Q: What does r2SCAN+D3(BJ) give for NbPtS3Te [#6]?
A: The calculated bandgap is 0.00 eV.

Q: What does SCAN give for PtPdV6Si2Ge2 [Pm]?
A: The calculated bandgap is 0.00 eV.

Task: estimate the TASK result for Hf2S9SeSn3 [#8].
Answer: calculated bandgap 1.58 eV

Task: estimate the DFT-HSE06 result for a (110)-oriented Au2NiZn surface [#99] (8.1 Å thick layer).
Answer: calculated bandgap 0.00 eV

Q: What does HISS give for Fe2Ge2Y [#139]?
A: The calculated bandgap is 0.00 eV.
Experiment gives it a band gap of 0 eV (a metal, no gap).

Q: What does DFT-HSE06 give for a (10-10)-oriented MoNbSi surface [#189] (17.9 Å thick layer)?
A: The calculated bandgap is 0.00 eV.

Task: estimate the DFT-HSE06 result for a thin film exposing the (010) face of AgCaGe2 (slab thickness of about 8 Å, indexed in the ordered cell, Ag atoms nearest the surface replaced with Cd).
Answer: calculated bandgap 0.00 eV

Q: What does DFT-r2SCAN give for a (010)-oriented ordered InP0.5Sb0.5 surface [#11] (5.5 Å thick layer)?
A: The calculated bandgap is 0.00 eV.